Calculated properties

- tetragonal Rb2KVOF5 (I4mm), Na_{Rb} center, 1-in-6 replacement: PBEsol calculated largest spacing between adjacent energy levels near the Fermi level 2.907 eV, calculated ε(lowest unoccupied) − ε(highest occupied) 0.551 eV
- In2GaAl2As5 (I-4m2), Hg substituting for Al, 1 in 6: HSE06 calculated largest spacing between adjacent energy levels near the Fermi level 1.042 eV, calculated ε(lowest unoccupied) − ε(highest occupied) 0.000 eV
- Sr3CaO4 (Cmmm), P substituting for O (next to 2 Ca and 4 Sr), 1 in 16: HSE06 calculated largest spacing between adjacent energy levels near the Fermi level 1.914 eV, calculated ε(lowest unoccupied) − ε(highest occupied) 1.218 eV, total spin moment per cell 1 μ_B, maximum spin magnetic moment on a single atom 0.586 μ_B
- cubic Fr2LiInCl6 (Fm-3m), Si_{In} center, 1-in-4 replacement: B3PW91 calculated largest spacing between adjacent energy levels near the Fermi level 2.650 eV, calculated ε(lowest unoccupied) − ε(highest occupied) 1.263 eV, total spin moment per cell 1 μ_B, maximum spin magnetic moment on a single atom 0.281 μ_B
- orthorhombic Ge3Si2C3 (Fmm2): optB86b-vdW calculated largest spacing between adjacent energy levels near the Fermi level 0.231 eV, calculated ε(lowest unoccupied) − ε(highest occupied) 0.231 eV
- SrMg5P4 (P-3m1), neutral P vacancy (7-fold site), 40-atom cell: HSE06 (remark: doubtful: the k-mesh, or the interpolation on it, may be too coarse) calculated largest spacing between adjacent energy levels near the Fermi level 0.952 eV, calculated ε(lowest unoccupied) − ε(highest occupied) 0.000 eV, total spin moment per cell 0.500 μ_B, maximum spin magnetic moment on a single atom 0.017 μ_B
- triclinic MgCd5HgTe7 (P1), Bi_{Te} center (site 5 of 7), 1-in-14 replacement: HSE06 calculated largest spacing between adjacent energy levels near the Fermi level 0.907 eV, calculated ε(lowest unoccupied) − ε(highest occupied) 0.000 eV
- K2NiF4-type Ca2SiO4 (I4/mmm), H_{O} center (next to 2 Si), 1-in-20 replacement: PBE0 calculated largest spacing between adjacent energy levels near the Fermi level 4.863 eV, calculated ε(lowest unoccupied) − ε(highest occupied) 1.823 eV, total spin moment per cell 1 μ_B, maximum spin magnetic moment on a single atom 0.106 μ_B
- Ag2GeS3 (Cm), Te substituting for S (next to 2 Ag and 2 Ge), 1 in 18: PBEsol calculated largest spacing between adjacent energy levels near the Fermi level 0.371 eV, calculated ε(lowest unoccupied) − ε(highest occupied) 0.371 eV; vs lab value: undoped Ag2GeS3 (Cmc21): band gap 1.98 eV (optical absorption edge)
- monoclinic Ag2SnSe2Te (Cm), P_{Te} center, 1-in-6 replacement: r²SCAN+D3(BJ)-ATM+SOC calculated largest spacing between adjacent energy levels near the Fermi level 0.235 eV, calculated ε(lowest unoccupied) − ε(highest occupied) 0.000 eV
- beta-FeB4O7, Al_{B} center (site 2 of 2), 1-in-16 replacement: r²SCAN+rVV10 calculated largest spacing between adjacent energy levels near the Fermi level 1.391 eV, calculated ε(lowest unoccupied) − ε(highest occupied) 0.855 eV
- AsSe2, two-dimensional crystal: HSE06 calculated largest spacing between adjacent energy levels near the Fermi level 1.491 eV, calculated ε(lowest unoccupied) − ε(highest occupied) 1.491 eV
- trigonal W2S2SeTe (P3m1), neutral V_{S} center (site 1 of 4), supercell size: 36 atoms: PBEsol0 (remark: doubtful: the run may have ended in a false, metastable or unconverged electronic or spin state) calculated largest spacing between adjacent energy levels near the Fermi level 0.633 eV, calculated ε(lowest unoccupied) − ε(highest occupied) 0.633 eV
- cubic K4Ta3NbO12 (Im-3m), neutral V_{O} center (next to 2 Ta), supercell size: 40 atoms: HSE06 calculated largest spacing between adjacent energy levels near the Fermi level 2.026 eV, calculated ε(lowest unoccupied) − ε(highest occupied) 0.000 eV, total spin moment per cell 2 μ_B, maximum spin magnetic moment on a single atom 0.142 μ_B
- tetragonal Sr4Ti3O10 (I4/mmm), Ga_{Ti} center (site 2 of 2), 16.7% Ga doping: HSE06 (remark: doubtful: the cells may be in different spin or electronic states, so their differences needn't come from the stated change) calculated largest spacing between adjacent energy levels near the Fermi level 2.885 eV; vs lab value: Sr4Ti3O10 (I4/mmm): band gap 3.39 eV (film, 49.3 nm, in the basal plane, ellipsometry and reflectivity)
- Y3Sc2InN6 (P2/m), neutral In-on-Sc antisite, 24-atom cell: HSE06 calculated largest spacing between adjacent energy levels near the Fermi level 1.892 eV, calculated ε(lowest unoccupied) − ε(highest occupied) 1.892 eV
- ScInGaN3 (C2): r²SCAN+D3(BJ)-ATM calculated largest spacing between adjacent energy levels near the Fermi level 2.442 eV, calculated ε(lowest unoccupied) − ε(highest occupied) 2.442 eV
- orthorhombic WO3 (Pbcm), S_{O} center (site 1 of 3), 1-in-24 replacement: HSE06 calculated largest spacing between adjacent energy levels near the Fermi level 1.720 eV, calculated ε(lowest unoccupied) − ε(highest occupied) 1.720 eV; vs lab value: WO3 (P21/c): band gap 2.7 eV (n-type)
- theta-Al2O3, Ge_{O} center (site 2 of 3), 1-in-36 replacement: HSE06 calculated largest spacing between adjacent energy levels near the Fermi level 2.409 eV, calculated ε(lowest unoccupied) − ε(highest occupied) 1.688 eV, total spin moment per cell 2 μ_B, maximum spin magnetic moment on a single atom 0.544 μ_B; vs lab value: undoped Al2O3 (θ, C2/m): band gap 7.4 eV
- YAB (YAl3B4O12) (R32), Ge_{B} center (site 1 of 2), 1-in-8 replacement: HSE06 calculated largest spacing between adjacent energy levels near the Fermi level 2.693 eV, calculated ε(lowest unoccupied) − ε(highest occupied) 2.326 eV, total spin moment per cell 1 μ_B; vs lab value: undoped YAl3B4O12 (R32): optical gap 7.5 eV (ultraviolet transmission cutoff)
- monoclinic CsAuI4O12 (C2), N_{O} center (site 3 of 6), 4.17% N doping: HSE06 calculated largest spacing between adjacent energy levels near the Fermi level 2.991 eV, calculated ε(lowest unoccupied) − ε(highest occupied) 2.991 eV, total spin moment per cell 1 μ_B, maximum spin magnetic moment on a single atom 0.738 μ_B; vs lab value: undoped CsAuI4O12 (C2): band gap 2.6 eV
- KCuSe (P63/mmc), neutral Cu-on-Se antisite, 24-atom cell: HSE06 calculated largest spacing between adjacent energy levels near the Fermi level 0.594 eV, calculated ε(lowest unoccupied) − ε(highest occupied) 0.000 eV
- α-PbO2-type MgF2, Ag_{Mg} center, 1-in-8 replacement: optPBE-vdW calculated largest spacing between adjacent energy levels near the Fermi level 4.621 eV, calculated ε(lowest unoccupied) − ε(highest occupied) 0.128 eV; vs lab value: undoped MgF2 (P42/mnm): band gap 12.2 eV
- tetragonal LiMgBN2 (I-4m2), S_{N} center, 1-in-18 replacement: revTPSS calculated largest spacing between adjacent energy levels near the Fermi level 2.462 eV, calculated ε(lowest unoccupied) − ε(highest occupied) 0.000 eV